DFT results

Within GGA-PBE, RuAl3Cu2 in P4mm (at 1.5 GPa) is found to have a calculated band gap of 0.00 eV.
Within GW (G0W0 from PBE), MgZnSe2 in P-4m2 (+1% biaxial strain in the (100) plane) is found to have a calculated band gap of 2.65 eV.
MnFe in P4/mmm (+1.6% uniaxial strain along [001]) was studied in GGA-PBEsol (remark: doubtful), where its volume equals 10.1 Å³ per atom.
Within rev-vdW-DF2, PbGeO2 in P4/nmm is found to have a lattice constant a of 3.804 Å, a lattice constant c of 9.745 Å, a density of 7.345 g/cm³ and a mean distance to the nearest neighbour of 2.178 Å.
MgSnO2 in P4mm was studied in rev-vdW-DF2, where its volume equals 18.0 Å³ per atom.
InAl2P3 in Cmc21 was studied in HSE06@PBE, where its calculated band gap equals 2.52 eV.
WTi3S3Se5 in Pm (+2.25% biaxial strain in the (001) plane) was studied in PBE+D3(BJ), where its longest distance from S to its first shell of neighbours equals 2.489 Å and its strain normal to the (001) plane equals -1.301 %.
CdTi4P4S in I4/mmm (at 16 GPa) was studied in PW91, where its density of states within about 0.2 eV of the Fermi level equals 0.580 states/eV per atom.
cubic Li3Sb was studied in SCAN (remark: doubtful: the result may have an error that comes from the set-up or the analysis), where its shear modulus (Hill average) equals 11.73 GPa, its Young's modulus (Hill average) equals 31.03 GPa, its elastic constant C11 equals 42.85 GPa, its elastic constant C12 equals 22.36 GPa and its elastic constant C44 equals 12.83 GPa.
SnS2 in Fd-3m was studied in LDA, where its energy relative to the P63mc structure equals 9.41 meV/atom.
Within GGA-PBEsol, Heusler LiAg2Sn in Fm-3m is found to have a volume of 17.5 Å³ per atom. In the lab, it shows a volume of 17.90 Å³/atom (293 K, diffraction).
Nb4Se3 in R-3m was studied in GGA-PBEsol, where its density of states within about 0.2 eV of the Fermi level equals 0.799 states/eV per atom.
Within GGA-PBE, B4NP2As in Amm2 (at 4 GPa) is found to have a volume of 10.6 Å³ per atom.
orthorhombic SiSe2 in Ibam was studied in r²SCAN+D3(BJ), where its lowest optical phonon at the zone centre (negative if imaginary) equals 51.66 cm⁻¹.
Within SevenNet-0+D3(BJ) (machine-learned potential), NaCl-type SrO (at 20 GPa) (remark: without LO-TO splitting) is found to have a highest zone-center phonon frequency of 303 cm⁻¹. As measured, SrO (Fm-3m) at ambient pressure has a highest zone-centre phonon of 224 cm⁻¹.
ordered Sn0.5Ge0.5 in Fmmm (+4.5% biaxial strain in the (001) plane) was studied in GGA-PBEsol, where its volume equals 23.2 Å³ per atom.
PtCu4Al5 in C2/m was studied in LDA, where its density of states within about 0.2 eV of the Fermi level equals 0.236 states/eV per atom.
Within GGA-PBEsol, TaSi in Fm-3m is found to have a volume of 16.6 Å³ per atom.
1T-TiTe2 in P-3m1 (-2.4% biaxial strain in the (0001) plane) was studied in vdW-DF2, where its volume equals 30.6 Å³ per atom. In experiments on unstrained TiTe2 (P-3m1), the volume is 26.76 Å³/atom (diffraction).
ZrCd2 in I4/mmm (-1.5% biaxial strain in the (001) plane) was studied in GGA-PBEsol, where its calculated band gap equals 0.00 eV.
Within LAK, B2 ZrRu in Pm-3m is found to have a volume of 18.1 Å³ per atom. As measured, ZrRu (Pm-3m) has a volume of 17.16 Å³/atom (diffraction).
Within GGA-PBEsol, wurtzite AlN (+3% uniaxial strain along [11-20]) (remark: without LO-TO splitting) is found to have a highest zone-center phonon frequency of 707 cm⁻¹. In the lab, AlN (F-43m) shows a highest zone-centre phonon of 646 cm⁻¹ (film, infrared spectroscopic ellipsometry).
Within PET-MAD-S 1.6+D3(BJ) (machine-learned potential), 2H-AgGaO2 (-3.6% biaxial strain in the (0001) plane, other dimensions held) is found to have an energy relative to the unstrained cell of 36.72 meV/atom and a mean in-plane stress, positive in tension of -15.12 GPa.
Within PBE+D3(BJ), In2GaSb3 in Imm2 is found to have a volume of 33.3 Å³ per atom.
Within r²SCAN, Ca3PbF8 in P4/mmm (+1.8% shear strain between [110] and [001]) is found to have a calculated smallest direct gap of 5.028 eV.
AgAlSSe in Cc (-1.5% biaxial strain in the (010) plane) was studied in PBEsol+D3(BJ), where its mean electron effective mass equals 0.17 electron masses.
RbLaS2 in R-3m (+2.4% biaxial strain in the (10-10) plane, other dimensions held) was studied in r²SCAN+D3(BJ)-ATM+SOC, where its calculated smallest direct gap equals 3.229 eV.
Within GGA-PBEsol, a sheet of Ga6TeSe2S3 (+1.6% uniaxial strain along a shortest lattice vector, other dimensions held) (remark: doubtful) is found to have a hole mass (harmonic mean over directions) of 0.283 m_e.
perovskite RbVF3 was studied in GGA-PBE, where its calculated band gap equals 1.79 eV.
Pb2ZrSnO6 in P4/mmm was studied in MACE-MPA-0 (machine-learned potential), where its lowest optical phonon at the zone centre (negative if imaginary) equals -151.4 cm⁻¹.
Within optB88-vdW, Ca2PH in P-6m2 (at 6 GPa) is found to have a mean electron effective mass of 1.48 electron masses.
Ca2HgSb in Fm-3m (+3% biaxial strain in the (111) plane) was studied in LDA, where its density of states within about 0.2 eV of the Fermi level equals 0.733 states/eV per atom, its mean Fermi velocity equals 5.603 10⁵ m/s and its mean in-plane stress, positive in tension equals 2.477 GPa.